Calculated properties

In2Al4P3Sb3 [P3m1] (-1% biaxial strain in the (11-20) plane) was studied in BEEF-vdW, where its V/N equals 27.0 Å³ per atom.
Within r2SCAN meta-GGA, rhombohedral BaAl2B2O7 [R32] (with the lattice vectors of BaSb2B2O7) is found to have a calculated minimum direct energy gap of 3.099 eV. Experimentally, unstrained BaAl2B2O7 (R32) has an optical gap of 6.19 eV.
Ti2Se [P63/mmc] (on the lattice of Hf2Se) was studied in r2SCAN meta-GGA, where its mean nearest-neighbour distance equals 2.756 Å and its average distance from the Ti site to its 6 nearest neighbors equals 2.891 Å.
Within r2SCAN meta-GGA, trigonal Sn2GeSi [P3m1] is found to have a V/N of 28.0 Å³ per atom.
monoclinic Cd3HgF8 [Pm] was studied in PBEsol+D3(BJ), where its V/N equals 12.1 Å³ per atom.
monoclinic BeHgZn3S3Te2 [Cm] was studied in HSE06 hybrid DFT, where its ΔE_f equals -0.64 eV per atom.
orthorhombic Ru2Cu2Co [Immm] (with the lattice vectors of Ru2Rh2Co) was studied in r2SCAN meta-GGA (remark: without LO-TO splitting), where its highest optical phonon frequency at Γ equals 212 cm^-1.
tetragonal AlGa2PAs2 [I-4m2] (+1% uniaxial deformation along [100]) was studied in SevenNet-l3i5 (machine-learned potential), where its E_strained − E_unstrained equals 0.634 meV per atom and its uniaxial tensile stress (negative in compression) equals 0.903 GPa.
tetragonal TiPd2Cu [I4/mmm] was studied in DFT (PBEsol), where its resistivity ρ at 300 K equals 10.9 μΩ-cm.
Within GFN1-xTB (tight binding), TiS3 [Cmcm] (remark: doubtful: it relaxed to a cell whose proportions differ from the given one's by over 8%) is found to have a softest optical mode frequency at q = 0 (negative if unstable) of 99.64 cm^-1.
Within PET-OMAD-S (machine-learned potential), rhombohedral Ge2SSe [R-3m] is found to have a V/N of 20.2 Å³ per atom.
Within MACE-MPA-0 (machine-learned potential), rhombohedral Mo2CrMn3 [R-3m] (ε_biax = +0.5% in the (0001) plane) (remark: without LO-TO splitting) is found to have a highest optical phonon frequency at Γ of 250 cm^-1.